Simulation summary

Within r2SCAN, CuAlGeTe4 (I-4) is found to have a shear modulus of 23 GPa and a Young's modulus of 56 GPa.

Rb2CrF5 (Pnma) was studied in r²SCAN+rVV10, where its volume equals 15.7 Å³ per atom. In experiments on Rb2CrF5 (Pnma), the volume is 16.11 Å³/atom (diffraction).

FeSbO3(001) surface (Pnma) was studied in r²SCAN+U, where its ionization potential equals 5.51 eV.

Within r2SCAN, BaCaMgP2 (P3m1) is found to have a volume of 28.1 Å³ per atom.

Within AFQMC on cohesion (against r²SCAN), Mg2O(SO4) (C2/m) is found to have a correction by AFQMC to the cohesive energy of -0.06 eV per atom.

Within GW (G0W0@HSE06), MgGa2HfN4 (I-42m) is found to have a calculated band gap of 3.96 eV.

Within r²SCAN+rVV10, In2TeS2 (Cc) is found to have a density of 4.81 g/cm³, an energy above competing phases of 60 meV/atom and a cohesive energy of 3.38 eV/atom.

dimorphite (tetraarsenic trisulfide) was studied in r²SCAN+rVV10, where its net magnetic moment equals 0.00 μB per atom.

LiFe6Ge4 (R-3m) was studied in r2SCAN, where its shear modulus equals 68 GPa and its Young's modulus equals 172 GPa.

Within PBEsol+DMFT at 600 K with a fixed double counting, NiIrSi (F-43m) is found to have a magnetic ions' share of the states at the poorer edge of the gap by DMFT, taken as 0 if there is no gap or a wide band sets it of 0.00 %.

Within r2SCAN, the (20-21) surface of AlIr2O6 (P321) is found to have a surface energy of 1.99 J/m².

Within AFQMC on cohesion (with the RPA's size correction), CaAs2 (Pna21) is found to have a cohesive energy by AFQMC of 3.21 eV per atom and a share of the cohesive energy that comes from correlation of 52 %.

BaSi6N8 (Imm2) was studied in r²SCAN+rVV10, where its calculated band gap equals 3.74 eV.

CoAs2O6 (P-31m) was studied in r²SCAN+U, where its density equals 5.66 g/cm³ and its energy above competing phases equals -58 meV/atom.

Within HSE06, silicon monoselenide (SiSe) (Pnma) is found to have a calculated least direct gap of 0.74 eV and a calculated band gap with spin-orbit coupling of 0.40 eV.

La3Ni2Ge2 (Pbcm) (no spin) was studied in r2SCAN, where its formation energy equals -0.68 eV per atom.

B11 TiAu was studied in derived from r²SCAN and from the RPA on formation and cohesion (on r²SCAN's orbitals), where its excess of the RPA's formation energy over the functional's equals 0.031 eV per atom.

Within r2SCAN, C6H12PN3 (R3m) is found to have a density of 1.39 g/cm³, an energy above competing phases of 235 meV/atom and a cohesive energy of 4.20 eV/atom.

Within r²SCAN+rVV10, orthorhombic silicon disulfide(010) surface is found to have a surface energy of 0.11 J/m².

KBaPS4 (Pnma) was studied in HSE06, where its calculated band gap equals 3.45 eV.

lithium scandate (LiScO2) (P4/nmm) was studied in r2SCAN, where its formation energy equals -3.04 eV per atom.

Within r2SCAN, Sr3As4 (Fdd2) is found to have a formation energy of -1.15 eV per atom.

B2 FeRh (Pm-3m) was studied in r2SCAN, where its mean linear thermal expansion at 300 K in the full quasi-harmonic approximation by r2SCAN equals 9.4 10⁻⁶/K and its share of the positive part of the expansion at 300 K that modes with a negative Grüneisen parameter cancel, by r2SCAN equals 0.00 %. As measured, it has a linear thermal expansion coefficient of 9.5 10⁻⁶/K (295 K, measured value quoted from Ibarra and Algarabel).

RhCd4 (Im-3m) was studied in r2SCAN, where its density equals 7.71 g/cm³, its energy above competing phases equals 54 meV/atom, its cohesive energy equals 2.05 eV/atom and its states at Fermi level equals 0.48 per eV per atom.

delta-FeAl3Si2 (Pbcn) was studied in r2SCAN, where its net magnetic moment equals 0.00 μB per atom.

Li9Mn10O20 (P-1) was studied in r²SCAN+U, where its net magnetic moment equals 0.00 μB per atom.

Within r²SCAN+U, MnSnF4(010) surface (Cmc21) is found to have an ionization potential of 6.65 eV.

Ba2MgH6 (P-3m1) was studied in r2SCAN, where its volume equals 14.1 Å³ per atom.

Within PBEsol+DMFT at 600 K with a fixed double counting, paramagnetic, Hf2VC3 (Immm) is found to have a paramagnet's gap by DMFT of 0.0 eV, a mass enhancement by DMFT of 1.17, an electronic heat capacity coefficient γ by DMFT, per formula unit of 6.3 mJ/(mol K²), a largest instantaneous local moment along one axis by DMFT of 1.75 μB and a paramagnet's largest lasting local moment along one axis by DMFT of 0.19 μB.

Within AFQMC on cohesion (against r²SCAN+rVV10), CdZnTeS (R3m) is found to have a correction by AFQMC to the cohesive energy of -0.14 eV per atom.

Within r2SCAN, CsCl-type YCu is found to have a net magnetic moment of 0.00 μB per atom.

Within r2SCAN, CsCl-type titanium aluminide(211) surface is found to have a work function of 3.75 eV.